Computed values

Zr3NbPd8 (space group C2/m, #12) by PBEsol -> volume 16.4 Å³/atom
Mg2BeHgZn2S6 (space group C2, #5) by r2SCAN+D4 -> mean electronic relative permittivity 5.181, long-wavelength refractive index (mean over directions) 2.276
Ba2Cu2Cd2S5 (space group C2/m, #12), uniaxially strained by +1% along [001] by PET-OMAD-S+D3(BJ) (machine-learned potential) -> energy relative to the unstrained cell 0.523 meV/atom, uniaxial stress, positive in tension 0.782 GPa
ordered Sb2S0.5Se0.5Te2 (space group Pm, #6) by LDA (remark: doubtful: the gap is so narrow that the bands may be inverted) -> electron effective mass 0.10 m_e
Sc2InN3 (space group P-3m1), +1% uniaxial strain along [0001], other dimensions held by GW (G₀W₀@r2SCAN) -> calculated band gap 2.03 eV
Pb3Ge2Sn (space group P3m1, #156) by LDA (remark: doubtful: it relaxed to a cell whose proportions differ from the given one's by over 8%) -> volume 32.9 Å³/atom
B2 NiMn (space group Pm-3m), +1.5% uniaxial strain along [001] by PET-OMat-S (machine-learned potential) -> volume 12.4 Å³/atom [experimental value: unstrained NiMn (Pm-3m): volume = 13.23 Å³/atom (diffraction)]
CsNa2CuO2 (space group I4/mmm, #139) by SevenNet-l3i5 (machine-learned potential) -> elastic constant C44 2.77 GPa, Poisson's ratio (Hill average) 0.378
CuGeAsTe (space group R3m, #160), keeping the CuSiAsTe lattice by HSE06 -> calculated band gap 0.00 eV
TaNO (space group C2/m, #12), uniaxially strained by -3% along [001] by HSE06 -> calculated smallest direct gap 3.619 eV [experimental value: unstrained TaNO (C2/m): smallest direct gap = 2.59 eV (powder, optical)]
K3ScCl6 (space group R-3, #148), uniaxially strained by +2.4% along [0001] by HSE06 -> calculated band gap 5.84 eV
AuSb2 (space group Pnnm) by AM05 -> volume 25.9 Å³/atom [experimental value: AuSb2 (Fm-3m): volume = 24.57 Å³/atom (diffraction)]